| Crystal | Space group | Case | Method | ΔH_f [eV/atom] | expt. |
|---|---|---|---|---|---|
| NaLiReAl | P4/nmm | no spin | r²SCAN | -0.09 | - |
| magnesium iron copper germanide (MgFe2Cu6Ge4) | P6/mmm | - | r²SCAN | 0.13 | - |
| potassium sodium gold oxide (KNaAu2O4) | Pmmm | - | r2SCAN+rVV10 | -0.86 | - |
| LuBeGe | P63/mmc | - | r²SCAN | -0.68 | - |
| copper magnesium iodide (CuMgI3) | C222 | - | r2SCAN+rVV10 | -0.75 | - |
| barium zinc oxide (BaZnO2) | I-42d | spin polarisation off | r2SCAN+U | -2.25 | - |
| BiSBr | Pnma | - | GGA-PBE | -0.55 | formation enthalpy = -168 kJ/mol (give or take 0.02, at 298 K, from decomposition pressures) |
| magnesium rhodium hydride (MgRh2H5) | P4/mmm | - | r²SCAN | -0.20 | - |
| TiMo2N3 | P63/mmc | - | GGA-PBE | -0.76 | - |
| sodium carbide (NaC) | I41/acd | - | GGA-PBE | 0.22 | formation enthalpy = 17.18 kJ/mol for Na2C2 (298 K) |
| Cs3NiO2(CO3) | P-1 | - | r2SCAN+U | -1.64 | - |
| lithium chromium sulfide (LiCrS2) | P-3m1 | - | GGA-PBE | -1.02 | - |
| niobium rhenium selenide (NbReSe4) | Cm | - | r2SCAN+rVV10 | -0.67 | - |
| β-Li3Sb | - | - | HSE | -0.73 | - |
| SrBiCuS3 | Pmmn | - | r²SCAN | -1.01 | - |
| rubidium lithium silver chloride (Rb2LiAgCl4) | I-42d | - | r²SCAN | -1.77 | - |